r2SCAN+SOC gives Mo2Ta4ZrHfC6 [#6] ((010)-plane biaxial strain: +1.5%, cell clamped out of plane) an average DOS within approximately ±0.4 eV of the Fermi level of 0.271 states/eV per atom.
r2SCAN meta-GGA gives AlNi6Mo5 [#71] an average DOS within approximately ±0.4 eV of the Fermi level of 0.906 states/eV per atom, a GH of 82.79 GPa, a Hill Young's modulus EH of 222.2 GPa, a νH of 0.342, a polycrystalline P-wave velocity of 6.099 km/s and an isotropic aggregate VS of 2.987 km/s.
rev-vdW-DF2 gives TaSn2PtTe8 [P3m1] an average DOS within approximately ±0.4 eV of the Fermi level of 0.567 states/eV per atom.
optB88-vdW predicts that MgIn2SiSn2 [Ibam] (on the lattice of MgIn2GaSn2) has an average DOS within approximately ±0.4 eV of the Fermi level of 0.366 states/eV per atom.
r2SCAN+rVV10 gives GaAlNi6Si4 [#191] an average DOS within approximately ±0.4 eV of the Fermi level of 0.340 states/eV per atom.
DFT (PBEsol) gives Mg5Ag [#140] an average DOS within approximately ±0.4 eV of the Fermi level of 0.386 states/eV per atom.
DFT (PBEsol) gives Ti2Si2O7 [#12] (ε_[010] = +0.75%, uniaxial) an average DOS within approximately ±0.4 eV of the Fermi level of 0.475 states/eV per atom, a spin polarization near the Fermi level of 75.03 %, a largest on-site spin moment of 0.676 μ_B, an E(ε) − E(0) of 0.286 meV per atom and an applied uniaxial stress (σ > 0 for tension) of 0.360 GPa.
DFT (PBEsol) gives Al2HfZr3C2 [#164] an average DOS within approximately ±0.4 eV of the Fermi level of 0.416 states/eV per atom.
r2SCAN+rVV10 gives AlFe3Mn2S8 [#166] an average DOS within approximately ±0.4 eV of the Fermi level of 0.270 states/eV per atom, a spin polarization near the Fermi level of -56.70 % and a largest on-site spin moment of 3.902 μ_B.
HSE06 hybrid DFT predicts that La4AgZn2Al [C2/m] (R-3m order) has an average DOS within approximately ±0.4 eV of the Fermi level of 0.743 states/eV per atom.
vdW-DF2 gives Al4Co4WNbTi2 [#8] an average DOS within approximately ±0.4 eV of the Fermi level of 0.785 states/eV per atom.
r2SCAN meta-GGA predicts that Ga2AlMn3Sc6C3 [#12] has an average DOS within approximately ±0.4 eV of the Fermi level of 0.369 states/eV per atom.
DFT (PBEsol) predicts that Cr3Se4 [#148] (constrained to the Mo3Se4 lattice) has an average DOS within approximately ±0.4 eV of the Fermi level of 0.764 states/eV per atom.
r2SCAN meta-GGA gives CrTe2 [C2/m] (spins parallel) an average DOS within approximately ±0.4 eV of the Fermi level of 0.433 states/eV per atom, a spin polarization near the Fermi level of 36.38 % and a largest on-site spin moment of 2.772 μ_B.
HSE06 hybrid DFT predicts that Ga3La4 [#148] has an average DOS within approximately ±0.4 eV of the Fermi level of 0.789 states/eV per atom.
DFT (PBEsol) predicts that Rh4Pt6NiRu [P-1] (on the lattice of Rh4Co6NiRu) has an average DOS within approximately ±0.4 eV of the Fermi level of 1.167 states/eV per atom.
DFT (PBEsol) gives Mo4WSi3 [#140] an average DOS within approximately ±0.4 eV of the Fermi level of 0.660 states/eV per atom.
DFT (PBEsol) predicts that Bi2NiO6 [#136] (ferromagnetic configuration) has an average DOS within approximately ±0.4 eV of the Fermi level of 0.376 states/eV per atom, a spin polarization near the Fermi level of 23.99 % and a largest on-site spin moment of 0.650 μ_B.
PBEsol+SOC predicts that AuMn3Nb2 [#194] has an average DOS within approximately ±0.4 eV of the Fermi level of 1.038 states/eV per atom.
HSE06 hybrid DFT gives SrCd2YTe4 [Imma] (Imma order with 62% unlike pairs) an average DOS within approximately ±0.4 eV of the Fermi level of 0.374 states/eV per atom.
HSE06 hybrid DFT gives TiZr3Sb2As2 [#187] an average DOS within approximately ±0.4 eV of the Fermi level of 0.282 states/eV per atom.
r2SCAN meta-GGA gives PtCo8Nb3 [#156] (under 12 GPa pressure) (remark: doubtful: the average over energy may be far from the value at the Fermi level itself, and can even change the other way) an average DOS within approximately ±0.4 eV of the Fermi level of 1.095 states/eV per atom and a spin polarization near the Fermi level of -25.90 %.
DFT-LDA gives In7AlP8 [Pmm2] (remark: doubtful: the cells may differ in a second way, such as a distortion that only some of them made, so their differences needn't come from the stated change) an average DOS within approximately ±0.4 eV of the Fermi level of 0.337 states/eV per atom.
r2SCAN meta-GGA predicts that Ga2Cu3CdAg2S8 [#1] (under 8 GPa pressure) has an average DOS within approximately ±0.4 eV of the Fermi level of 0.511 states/eV per atom.
r2SCAN meta-GGA predicts that Mo11W [#71] (+3.6% shear, axes [001] and [010]) has an average DOS within approximately ±0.4 eV of the Fermi level of 0.583 states/eV per atom, an E(ε) − E(0) of 7.264 meV per atom and a shearing stress of 4.074 GPa.
HSE06 hybrid DFT predicts that Fe7Nb6 [#166] (under 4 GPa pressure) has an average DOS within approximately ±0.4 eV of the Fermi level of 0.600 states/eV per atom, a spin polarization near the Fermi level of 23.51 % and a largest on-site spin moment of 2.904 μ_B.
r2SCAN+rVV10 gives Pt2Pd8MgInGe2 [I4/mmm] an average DOS within approximately ±0.4 eV of the Fermi level of 0.581 states/eV per atom.
LAK gives TiZrN2 [#156] an average DOS within approximately ±0.4 eV of the Fermi level of 0.362 states/eV per atom.
DFT (PBEsol) predicts that AlCu5Mn [#123] (constrained to the MnAu5Al lattice) has an average DOS within approximately ±0.4 eV of the Fermi level of 0.493 states/eV per atom and a largest on-site spin moment of 4.039 μ_B.
As measured, La2NiO4 (Cmce) at ambient pressure has an ordered moment of 1.7 μB (for Ni, roughly, by neutron diffraction). DFT (PBEsol) predicts that La2NiO4 [Cmce] (at 5 GPa) has an average DOS within approximately ±0.4 eV of the Fermi level of 0.259 states/eV per atom, a spin polarization near the Fermi level of -40.37 % and a largest on-site spin moment of 0.411 μ_B.
N12 gives Mo2Nb4Zr2Si3Ge [#5] an average DOS within approximately ±0.4 eV of the Fermi level of 0.759 states/eV per atom.
DFT (PBEsol) predicts that Tl2BeGeTe4 [#121] (ordered, space group I-42m, 33% unlike pairs) has an average DOS within approximately ±0.4 eV of the Fermi level of 0.301 states/eV per atom and a relative energy taking the I-42m atomic ordering with 100% unlike-species pairs as zero of 29.34 meV per atom.